DFT results

Hf2ZrO6 (P-3m1)
functional: r2SCAN+rVV10
remark: doubtful: it includes the strain energy of another functional's geometry
ΔHf: -3.88 eV per atom

titanium tin sulfide TiSnS4 (C2/m)
functional: PBE
remark: doubtful: it includes the strain energy of another functional's geometry
ΔHf: -0.75 eV per atom

tin lead hafnium oxide SnPbHf2O6 (Amm2)
functional: r2SCAN
ΔHf: -2.80 eV per atom

Ca2TiSnO6 (P4/mmm)
functional: BLYP
remark: doubtful: it includes the strain energy of another functional's geometry
ΔHf: -2.62 eV per atom

Ni-Ag compound NiAg2 (I4/mmm)
functional: revPBE
ΔHf: 0.19 eV per atom

MnO3Sb (P6_3/mmc)
functional: PBE
remark: doubtful: it includes the strain energy of another functional's geometry
ΔHf: -1.25 eV per atom

indium gallium aluminum oxide In2GaAlO6 (Cm)
functional: PBEsol+D3
remark: doubtful: it includes the strain energy of another functional's geometry
ΔHf: -1.98 eV per atom

Cu-Ga compound Cu7Ga (P2/m)
functional: PBE
ΔHf: -0.02 eV per atom

zirconium niobium oxide ZrNbO4 (P4/mmm)
functional: MACE-MPA-0 (machine-learned potential)
ΔHf: -2.93 eV per atom

CGe2N4 (Aea2)
functional: MACE-MPA-0 (machine-learned potential)
ΔHf: 0.01 eV per atom

Co-Ag-Al compound CoAgAl2 (P4/mmm)
functional: PET-OMat-S (machine-learned potential)
ΔHf: -0.33 eV per atom

C3Hf4N (Pm-3m)
functional: PW91
ΔHf: -1.27 eV per atom

Ti-Al-Ru compound TiAlRu2 (P4/mmm)
functional: PBEsol
ΔHf: -0.73 eV per atom

mercury bismuth chloride Hg2BiCl (R3m)
functional: r2SCAN+D4
remark: doubtful: it includes the strain energy of another functional's geometry
ΔHf: -0.14 eV per atom

GaInNSb (P222_1)
functional: MACE-MPA-0 (machine-learned potential)
remark: doubtful: it relaxed to a cell whose proportions differ from the given one's by over 8%
ΔHf: 0.09 eV per atom

samarium manganese germanide SmMn4Ge2 (Pnnm)
functional: PBE
ΔHf: -0.27 eV per atom

bismuth tantalum fluoride BiTaF8 (Cmmm)
functional: RPBE
remark: doubtful: it includes the strain energy of another functional's geometry
ΔHf: -2.62 eV per atom

copper manganese tin oxide Cu2MnSnO4 (I-42m)
functional: PBE
ΔHf: -0.91 eV per atom

cubic sodium sulfide
functional: PBE
ΔHf: -1.09 eV per atom
experiment: formation enthalpy = -365 kJ/mol (298 K, thermochemical tables)

GaB5N6 (P-62m)
functional: revTPSS
remark: doubtful: it includes the strain energy of another functional's geometry
ΔHf: -0.86 eV per atom

AsTaSe4 (Cmmm)
functional: PBE
ΔHf: -0.26 eV per atom

C6GeSi7 (R3m)
functional: rSCAN
remark: doubtful: it includes the strain energy of another functional's geometry
ΔHf: -0.13 eV per atom

WAg (Pm-3m)
functional: r2SCAN
ΔHf: 1.29 eV per atom

Ti4Al2CN (P-3m1)
functional: MACE-MPA-0 (machine-learned potential)
ΔHf: -0.97 eV per atom